marcasite chromium diantimonide
functional: revPBE
atomic volume: 23.6 Å³/atom
experimental value: volume = 22.59 Å³/atom (diffraction)